| compound | symmetry | system | measured | functional | remark | result |
|---|---|---|---|---|---|---|
| free-standing (-101) slab of monoclinic (P21/c) ZrO2 with 8 cation layers | - | 3 HCl adsorbed on each surface per 35 Å² cell | - | r2SCAN+rVV10 | not checked against measurements | mean cation Bader charge in cation layer 1 (counted from the surface, mean of both faces) 2.61 e; mean cation Bader charge in cation layer 2 (counted from the surface, mean of both faces) 2.67 e; mean cation Bader charge in cation layer 3 (counted from the surface, mean of both faces) 2.67 e; mean cation Bader charge in cation layer 4 (counted from the surface, mean of both faces) 2.67 e |
| WC-type ZrTe | - | - | a = 3.763, c = 3.862 Å (diffraction) | DFT-PBEsol | - | lattice constant a 3.738 Å; lattice constant c 3.853 Å |
| reaction 5 Al(CH3CH(CH2)CH3)3(g) + TaF5(g) → Ta(s) + 5 Al(CH3CH(CH2)CH3)2F(g) + 5/2 CH3CH(CH3)CH3(g) + 5/2 CH3C(CH2)CH3(g) | - | - | - | ωB97M(2) with measured sublimation enthalpies | the same calculation in ωB97M-V missed its lab check | reaction enthalpy at 298 K -1.69 eV |
| amorphous Ga-Zn oxide (Ga:Zn = 1:1) | - | interstitial H (charge -1) | - | DFT-r2SCAN | not checked against measurements; a learned potential made the glass; without the cell's charged background, about 0.2 eV higher per unit of positive charge; with the core hole its sign may differ; some sites include a lasting rearrangement of the glass; most sites probably have a lower form | initial-state O 1s binding-energy shift (averaged over the O within 4 Å of the defect, relative to the same atoms without it, mean over 8 sites) -0.10 eV; initial-state O 1s binding-energy shift (averaged over the O within 4 Å of the defect, relative to the same atoms without it, lowest of 8 sites) -0.19 eV; initial-state O 1s binding-energy shift (averaged over the O within 4 Å of the defect, relative to the same atoms without it, highest of 8 sites) -0.02 eV |
| cluster of 4 Cu atoms on the clean rutile TiO2(110) surface | - | minimum-energy configuration found, non-reacted with the surface | - | HSE06+D3(BJ)//r2SCAN+rVV10 | the same calculation in r2SCAN+rVV10 missed its lab check; the program warned about an electronic state; depends on the slab's thickness | binding energy per atom against isolated adatoms (positive if bound) 0.79 eV |
| quartz (SiO2) | P3221 | S-Mg pair (S(O)–Mg(Si)), net charge -2 e | - | DFT-r2SCAN | such values missed their lab check | initial-state O 1s binding-energy shift from the perfect crystal (one atom 3.9 Å from the defect's centre) -1.75 eV; initial-state O 1s binding-energy shift from the perfect crystal (one atom 4.0 Å from the defect's centre) -1.40 eV |
| clean rutile SnO2(110) | - | surface O atom (bonded to 3 Sn; 1.3 Å below the surface's top heavy atom; one of 12 alike) | - | r2SCAN ΔSCF on r2SCAN+rVV10 geometries | its lab check passed, but had no case like this | core-level O 1s binding energy (from the vacuum level, calibrated to one measured line) 537.41 eV; core-level O 1s binding-energy shift (relative to the substrate's own line) 0.47 eV; initial-state part of the O 1s shift (relative to the substrate's own line) 0.48 eV; final-state (screening) part of the O 1s shift (relative to the substrate's own line) -0.01 eV |
| unsaturated bond on a Ga atom bonded to three N atoms, close to the interface of SiO2 on the polar faces of Al0.25Ga0.75N | - | depth 0.5 Å in Al0.25Ga0.75N from interface 1 between metal-polar (0001) Al0.25Ga0.75N and SiO2 | - | TASK | one site in one model; the same calculation in HSE06 failed its lab check on Si and SiC | effective correlation energy U (charge 0) 0.99 eV |
| amorphous Al2O3 with 7.2 OH/nm² | - | reaction [C4H9O3P]H* + Hf(NMe2)4 → [C4H9O3P]Hf(NMe2)3* + HNMe2 (Hf(NMe2)4 = tetrakis(dimethylamido)hafnium) at a full inhibitor layer of butylphosphonic acid (bound by BuPO3H2 + OH* → PC4H10O3* + H2O; 5.4 per nm²), surface cell area 1.11 nm², p = 10 Pa | - | transition-state theory on optB88-vdW//r2SCAN+rVV10 | not checked against measurements; a chelated product may be lower; a product has no bond to the surface, and might desorb; from a constrained structure, not a true saddle; one patch of a glass that a learned potential made; other bonds change too; the reference layer relaxed to a lower form; the slab has a lower form; the top may be a constrained point on the way into the layer; with estimated vibrations | log10 of the reverse rate constant in s⁻¹ (250 °C) -0.3 |
| InGaZnO4 in a low-density amorphous state at 5.53 g/cm³ | - | Ga atom (bonded to 4 O; 3.85 Å from the defect) (the lower in shift of 2 such) at interstitial H (charge -1; as a hydroxyl; nearest metals Ga at 2.4 Å, Ga at 2.5 Å, Zn at 2.5 Å, Zn at 2.7 Å and In at 2.9 Å) | - | DFT-r2SCAN | not checked against measurements; a learned potential made the glass; metals trap two of the electrons, and in HSE06 such forms are almost never as stable as charge +1; includes a lasting rearrangement of the glass; without the cell's charged background, about 0.2 eV higher per unit of positive charge; with the core hole its sign may differ | initial-state Ga 1s binding-energy shift (relative to its element's mean in the defect-free film) 0.15 eV; initial-state Ga 1s binding-energy shift (relative to the same atom without the defect) -0.07 eV |
| Cl substituting for Al at the coincidence interface of NiAl(110) with Ta-terminated WC-type TaN(0001) | - | one solute atom per 1.51 nm², matched at 13:20 surface cells, rotated by 16.1°, TaN strained by 1.5% and -0.6% | - | DFT-r2SCAN | not checked against measurements; an idealized interface, with no sites tried inside the TaN; the host has moments that may be an artifact; the conductor would break within itself first | free-surface segregation energy from a substitutional site in bulk NiAl (negative if bound) (solute on the NiAl fracture surface) -4.08 eV |
| ordered In0.125Al0.875N | Cm | B dopant on a N site (B(N)), ordered-alloy cell, site 2a, Al coordination number 4, mean interatomic distance to these Al atoms 1.94 Å | - | DD-RSH-CAM | a further charge may be stable | highest stable charge 4 e; lowest stable charge -2 e |
| V_O near the interface of SiO2 on Si0.75Ge0.25(001), Si0.75Ge0.25 lattice-matched in plane to Si | - | 0.2 Å into the Si0.75Ge0.25 from interface 2, at a site bonded to 2 Si, Fermi level at the VBM of Si0.75Ge0.25, against O2 molecules | - | HISS | one site in one model; a charge may be bound only by the small cell; not checked against measurements | formation energy (charge +1) 6.55 eV |
| Si(100)-(2×1) with H-Si-Si-H surface dimers (one H per dimer atom) | - | reaction GeCl4 → GeCl3* + Cl* (opening one of the surface's Si-Si bonds), 1.18 nm² surface unit cell | - | ωB97M-V//r2SCAN+rVV10 | r2SCAN+rVV10 missed its lab check on barriers; from a constrained structure, not a true saddle | activation barrier (from the adsorbed state) 1.81 eV; transition-state energy (relative to the separated reactants) 1.37 eV |
| Cu (111), bare | - | reaction SiH3(NSi2H6) → SiH3* + NSi2H6*, 0.88 nm² surface unit cell | - | r2SCAN+rVV10 | not checked against measurements | reaction energy (from the separated reactants to the adsorbed products) -0.99 eV |
| AlH3(N(CH3)3) adsorbed on Al-terminated θ-CuAl2(001) precovered with 1.1 dmap per nm² | - | 1.83 nm² cell, dmap: 1-dimethylamino-2-propoxide | - | optB88-vdW//rev-vdW-DF2 | the same calculation in rev-vdW-DF2 missed its lab check on clean surfaces; the surface itself rearranges | adsorption energy (negative if bound) -1.64 eV |